We ran PET-MAD-S 1.6+D3(BJ) (machine-learned potential) on RbCa2Cl5 (space group Immm, No. 71) (at 4.5 GPa) and found that its volume is 24 Å³/atom.
When ordered NbSe0.75S0.25 (space group P-6m2, No. 187) is calculated with PET-OMat-S (machine-learned potential), the volume is 18 Å³/atom.
When Au2AgZn (space group P4mm) is calculated with DFT-r2SCAN, the volume is 17 Å³/atom.
We ran rigid-ion Morse (force field) on ordered Mg0.6Zn0.4O (space group C2/m, No. 12) (ε_biax = +1.5% in the (010) plane) and found that its volume is 10 Å³/atom.
We ran DFT-r2SCAN on Au2CuAl (space group P4/mmm) and found that its volume is 15 Å³/atom.
When pyrite-type GeN2 is calculated with DFT-r2SCAN, the volume is 9 Å³/atom.
Measurements on unstrained GaN (P63mc) find a volume of 11.52 Å³/atom (diffraction). We ran DFT-PBEsol on zinc-blende GaN (space group F-43m, No. 216) (uniaxial strain ε = +2.25% along [111]) and found that its volume is 12 Å³/atom.
When BaAg2O2 (space group I4_1/amd, No. 141) is calculated with PET-OMat-S (machine-learned potential), the volume is 19 Å³/atom.
When ordered In0.5Ga0.5As0.75Sb0.25 (space group Amm2, No. 38) is calculated with DFT (LDA), the volume is 27 Å³/atom.
When Mg4ZnCd3Hg4 (space group P-43m, No. 215) is calculated with r²SCAN+SOC, the volume is 23 Å³/atom.
When ordered ZnSe0.5Te0.5 (space group I-42d, No. 122) is calculated with BEEF-vdW, the volume is 27 Å³/atom.
We ran HISS on BeCu2SnTe4 (space group I-4, No. 82) and found that its volume is 27 Å³/atom.
We ran DFT-PBEsol on Zr2BiAsSe2 (space group Cm) and found that its volume is 22 Å³/atom.
We ran revPBE0 on Na2Al2Po3Te (space group Fmm2) and found that its volume is 32 Å³/atom.
When ordered Si0.5Sn0.5 (space group Pmma, No. 51) (at 4 GPa) is calculated with r²SCAN0, the volume is 25 Å³/atom.
We ran DFT-PBEsol on HgGa2S2Se2 (space group C2, No. 5) (at 1 GPa) and found that its volume is 23 Å³/atom.
In the lab, Cu2As (P4/nmm) shows a volume of 14.21 Å³/atom (diffraction). When Cu2As (space group Fm-3m) is calculated with AM05, the volume is 15 Å³/atom.
When LaYV2O8 (space group I-4m2, No. 119) (at 3 GPa) is calculated with DFT-r2SCAN, the volume is 14 Å³/atom.
We ran PET-MAD-S 1.6 (machine-learned potential) on ordered Hg0.75Mg0.25Se0.5Te0.5 (space group R3m, No. 160) and found that its volume is 32 Å³/atom.
We ran r²SCAN+D3(BJ) on IBr3 (space group P-1, No. 2) (at 3 GPa) and found that its volume is 30 Å³/atom.
We ran DFT-r2SCAN on Pb3SSe2 (space group P-3m1, No. 164) and found that its volume is 29 Å³/atom.
When ordered Al0.25In0.75P0.5Sb0.5 (space group Cm, No. 8) is calculated with OFR2, the volume is 28 Å³/atom.
Experiment gives YAlO3 (P63/mmc) a volume of 12.34 Å³/atom (diffraction). When YAlO3 (space group Imma, No. 74) is calculated with PET-OMAD-S (machine-learned potential), the volume is 10 Å³/atom.
When MgLaScCd (space group F-43m, No. 216) is calculated with PET-OMat-S (machine-learned potential), the volume is 27 Å³/atom.